Formula  Space group  Case  Theory  Result  measured
CLa2N2O2  P-3m1, no. 164  -  HSE06  calculated smallest direct gap 5.134 eV  -
bismuth niobate  Cmc2_1, no. 36  under biaxial strain of -1% in the (001) plane  PBEsol0  calculated smallest direct gap 4.611 eV  unstrained BiNbO4 (P-1): band gap = 3.36 eV (powder, diffuse reflectance)
zincblende gallium antimonide  F-43m, no. 216  [001]–[110] shear strain: +2.4%  HSE06  calculated smallest direct gap 0.719 eV  unstrained GaSb (F-43m): band gap = 0.67 eV (direct)
Al4P3Sb  P3m1, no. 156  -  r2SCAN  calculated smallest direct gap 0.860 eV  -
BiSe3Tl  R3m, no. 160  -  HSE06+D3(BJ)  calculated smallest direct gap 1.066 eV; direction-averaged hole mass m_h (harmonic mean) 0.357 m₀  -
HfLa2O6Zn  R-3, no. 148  -  PBEsol+U  calculated smallest direct gap 4.254 eV  -
silicon ditelluride  Ibam, no. 72  under biaxial strain of +1.5% in the (001) plane  HSE06+D3(BJ)  calculated smallest direct gap 0.720 eV; energy relative to the unstrained structure 1.487 meV per atom; average in-plane stress (tensile positive) 0.483 GPa  -
tetradymite Bi2STe2  -  -  BEEF-vdW  calculated smallest direct gap 0.577 eV  band gap = 0.22 eV (polycrystal, from the Seebeck coefficient against temperature)
iron diboride  Pnma, no. 62  under an applied pressure of 5 GPa  PBEsol  calculated smallest direct gap 0.635 eV  -
beta-cristobalite silica  I-42d, no. 122  under biaxial strain of +3% in the (110) plane  HSE06  calculated smallest direct gap 7.306 eV; energy relative to the unstrained structure 7.637 meV per atom; average in-plane stress (tensile positive) 2.611 GPa  unstrained SiO2 (P42/mnm): optical gap = 8.75 eV (single crystal, 290 K, optical absorption threshold)
K4NiP2S8  P-1, no. 2  -  evGW@r²SCAN  calculated smallest direct gap 4.296 eV  -
BaO9Sn2Sr2Ti  P3m1, no. 156  -  HSE06  calculated smallest direct gap 4.960 eV  -